DFT results

Within r2SCAN, La4N2S3 in Pnnm is found to have a volume of 24 Å³/atom.
Within HSE06, ZnAu2SiTe4 in #82 is found to have a net moment of 0.0 μB/atom.
La2SnBi in #63 was studied in r2SCAN+rVV10, where its shear modulus equals 28 GPa and its Young's modulus equals 72 GPa.
Within r2SCAN, the ordered TiGe0.5Si1.5(001) surface in #51 (remark: on (001), next to Ge and Ti) is found to have a barrier to splitting gaseous H2 in r2SCAN of 0.86 eV, a transition-state energy for splitting H2 in r2SCAN of 0.86 eV and an energy of H2's fragments side by side in r2SCAN of 0.70 eV.
The (211) surface of OsSeS in P213 was studied in r2SCAN, where its surface energy equals 1.6 J/m2.
CaZnGe in #194 was studied in PBEsol, where its density equals 4.70 g/cm³, its energy above competing phases equals -36 meV/atom and its states at Fermi level equals 0.14 per eV per atom.
Within r2SCAN, TaPd2 in I4/mmm is found to have a density of 13.81 g/cm³, an energy above competing phases of 7 meV/atom, a cohesive energy of 5.83 eV/atom and a states at Fermi level of 0.41 per eV per atom.
Lu15Co19Ni14 in #160 was studied in r2SCAN, where its net moment equals 0.5 μB/atom.
the half-Heusler LiMgSb(211) surface was studied in r2SCAN, where its surface energy equals 0.7 J/m2.
Within HSE06, Li6Ba8Ca2NF23 in #139 is found to have a calculated band gap with spin-orbit coupling of 3.53 eV.
Within HSE06, TaMoO4 in #2 is found to have a calculated least direct gap of 2.62 eV and a density of 8.16 g/cm³.
Within LDA, Pt4In3Ge4 in R-3m is found to have a net moment of 0.0 μB/atom.
Within r2SCAN, Cs3Sc8Th3Se16 in #166 is found to have a shear modulus of 27 GPa and a Young's modulus of 68 GPa.
Measurements on MnO2 (I4/m) find a volume of 11.43 Å³/atom (diffraction). Within r2SCAN+U, hollandite-type MnO2 is found to have a volume of 11 Å³/atom.
Tl2V3HS6 in #193 was studied in r2SCAN+rVV10, where its energy of formation equals -0.8 eV/atom.
HfZr2Ga in P4/mmm was studied in r2SCAN, where its shear modulus equals 59 GPa and its Young's modulus equals 150 GPa.